Simulation summary

## manganese selenide (MnSe) (I-4m2, No. 119), -3.6% (110) biaxial strain
WC results
V/N: 22.5 Å³/atom
measured: unstrained MnSe (P63mc): volume = 24.70 Å³/atom (diffraction)

## Lu2ScIn9 (P-3m1)
PET-MAD-S 1.6 (machine-learned potential) results
V/N: 23.2 Å³/atom

## ordered Ta0.5Nb0.5C (P-6, No. 174)
PET-OMat-S (machine-learned potential) results
V/N: 12.4 Å³/atom

## Mn2SeSO8 (Amm2, No. 38), non-spin-polarized
GGA-PBE results
V/N: 11.6 Å³/atom